Simulation summary

[HSE06] cubic Cu2Ge (Fm-3m): theoretical band gap = 0.00 eV
[HSE06] rhombohedral Al4In3As7 (R3m): theoretical band gap = 1.47 eV
[LDA] Ga2Al3P5 (R3m), at 2 GPa: theoretical band gap = 1.27 eV
[r2SCAN] trigonal AlIn2AsSb2 (P3m1), biaxially strained by +1% in the (0001) plane: theoretical band gap = 0.00 eV
[TASK] tetragonal AlSr2O3H (I4mm): theoretical band gap = 5.54 eV
[HLE16] tetragonal AlAgTe2 (I-42d), +1.6% strain along [110], no Poisson relaxation: theoretical band gap = 1.83 eV; vs measured: unstrained AlAgTe2 (chalcopyrite, I-42d): band gap 2.35 eV
[HSE12s] antifluorite Mg2Si: theoretical band gap = 0.48 eV; vs measured: band gap 0.77 eV (antifluorite, 0 K)
[HSE06] orthorhombic AlGa5Sb6 (C222): theoretical band gap = 0.94 eV
[r2SCAN+D3(BJ)] HfSe2 (R-3m), at 4 GPa (remark: doubtful: two programs disagree under rev-vdW-DF2): theoretical band gap = 0.25 eV; vs measured: HfSe2 (CdI2 type, P-3m1) at ambient pressure: band gap 1.13 eV (indirect, optical absorption)
[HSE06] Ga2PAs (Pmc21): theoretical band gap = 1.77 eV; vs measured: Ga2PAs (alloy, F-43m): band gap 2.0 eV (300 K)
[HSE06] orthorhombic Pd2Co2Sr3BaN2 (Fmmm), biaxially strained by -0.5% in the (010) plane: theoretical band gap = 0.00 eV
[TASK] Pb2Cd2SSe3 (R3m), on the lattice of Sn2Cd2SSe3: theoretical band gap = 1.10 eV